orthorhombic CrNbS4 (Cmmm) by DFT (LDA) → cell volume per atom 17.8 Å³/atom
tetragonal GdRu4In2Sn4 (I-42m) by PBE+U → cell volume per atom 21.8 Å³/atom
hcp rhodium (P63/mmc) by DFT-r2SCAN → cell volume per atom 13.8 Å³/atom; vs lab value: Rh (Fm-3m): volume = 13.75 Å³/atom (diffraction)
diopside (CaMgSi2O6) (C2/c) by PBE0@PBE → calculated band gap 7.81 eV
orthorhombic ZrMnSi2 (Pmn21) by PET-OMat-S (machine-learned potential) → Hill-averaged shear modulus G_H 81.57 GPa, VRH Young's modulus 204.1 GPa
TaZrSi2 (R-3m), +2% biaxial strain in the (0001) plane, other dimensions held by DFT-PBEsol → DOS at the Fermi level 0.609 states/eV per atom, E(ε) − E(0) 12.90 meV/atom, average in-plane stress (tensile positive) 5.618 GPa
Au2ZnSiH8 (P3m1) by DFT-HSE06 → calculated band gap 0.00 eV
monoclinic ordered SnSe1.5S0.5 (Cm) by r²SCAN+rVV10 → cell volume per atom 25.6 Å³/atom
MnFePt3Ni3 (P4mm) by DFT-PBE → magnetic moment 1.19 μ_B/atom
monoclinic HfWNb2Si4 (Pm) by PET-OMat-S (machine-learned potential) → cell volume per atom 15.6 Å³/atom
orthorhombic Au2Ag3In3 (Pmm2), -4.5% uniaxial strain along [100] by DFT-PBEsol (remark: doubtful) → E(ε) − E(0) 8.064 meV/atom
monoclinic ordered Ge0.75Si1.25C (Pm), +2.4% biaxial strain in the (100) plane, other dimensions held by MACE-MPA-0 (machine-learned potential) (remark: doubtful: it relaxed to a cell whose proportions differ from the given one's by over 8%) → E(ε) − E(0) 11.55 meV/atom, average in-plane stress (tensile positive) 5.228 GPa
BiSbSTe2, 2D slab by HSE06@PBE (remark: doubtful) → ionisation energy 5.21 eV
PbCuPF (P4/mmm) by DFT-PBEsol → electronic density of states near the Fermi level (within about 0.2 eV) 0.185 states/eV per atom, Fermi velocity averaged over the Fermi surface 10.93 10⁵ m/s, Hill-averaged shear modulus G_H 31.41 GPa, VRH Young's modulus 81.63 GPa, C11 82.22 GPa, C12 42.47 GPa
orthorhombic CoNiB (Fmmm) by DFT-PBE (remark: doubtful: it includes the strain energy of another functional's geometry) → formation energy per atom -0.24 eV atom⁻¹
In6P5As (C222) by DFT-r2SCAN → formation energy per atom -0.37 eV atom⁻¹